DFT results

Crystal; Symmetry; System; Functional; Remark; Result; expt.
Ni8Co9Y2; R-3m; double counting: fixed, kelvin: 600; PBEsol+DMFT at 600 K with a fixed double counting; -; minimum of the magnetic-ion character at the VBM and at the CBM (DMFT, 0 if gapless or if the gap is set by a wide band) 0.0 %; -
O1-cobalt dioxide; -; double counting: following, kelvin: 600; PBEsol+DMFT at 600 K, paramagnetic; -; "paramagnetic DFT+DMFT gap 0.0 eV; DMFT mass enhancement 2.0; DMFT Sommerfeld coefficient per mole of formula units 19.9 mJ/(mol K²); maximum persistent local magnetic moment along one axis in the paramagnetic state (DMFT) 0.7 Bohr magnetons; max. local √⟨m_z²⟩ (DMFT) 1.57 Bohr magnetons"; -
Ag2CsF5; C2/c; -; r²SCAN; -; "largest atomic magnetic moment 0.42 Bohr magnetons; μ_0M_s 0.00 T; energy gain of the FM state over the most stable alternative spin configuration -49.9 meV per magnetic atom"; -
Fe2CsTe3; Cmcm; -; r2SCAN+rVV10; -; "D_calc 5.31 g cm⁻³; E_hull (compound itself excluded from the hull) -37 meV atom⁻¹; cohesive energy E_c 3.54 eV/atom"; -
AuCs2Cl4; Cmmm; -; HSE; -; calculated band-gap energy 1.70 eV; -
magnesium thioaluminate; Pc; -; evGW0 from PBE; -; minimum vertical QP gap in eigenvalue-only self-consistent GW with fixed W (evGW0) 5.74 eV; MgAl2S4 (Pnma): band gap = 4.33 eV (single crystal, 13 K, optical absorption)
LuCl3; R-3; -; DD-RSH-CAM with spin-orbit coupling; -; calculated lowest direct band-to-band transition energy minus band gap in DD-RSH-CAM 0.25 eV; -
TiCaRb2F6; Fm-3m; -; r²SCAN; -; "D_calc 3.78 g cm⁻³; cohesive energy E_c 4.78 eV/atom"; -
CsCrCoP2; I-4m2; double counting: fixed, kelvin: 600; PBEsol+DMFT at 600 K with a fixed double counting, paramagnetic; -; "paramagnetic DMFT band gap 0.0 eV; DMFT mass enhancement 2.4; DMFT Sommerfeld coefficient per mole of formula units 41.4 mJ/(mol K²); maximum persistent local magnetic moment along one axis in the paramagnetic state (DMFT) 1.5 Bohr magnetons; max. local √⟨m_z²⟩ (DMFT) 2.41 Bohr magnetons"; -
BiSeI; P4/nmm; -; vdW-DF3-opt2; -; calculated band-gap energy 0.00 eV; BiSeI (Pnma): optical gap = 1.3 eV (light polarised E parallel to c)
ThCeN2; P4/nmm; -; r²SCAN; -; average volume per atom 16.9 Å^3/atom; -
NaBa2TcH6; Fm-3m; -; G0W0 with the Bethe-Salpeter equation (from r2SCAN); estimated for the indirect exciton, with the direct one at 1.71 eV; calculated optical energy gap from BSE on top of G0W0 1.44 eV; -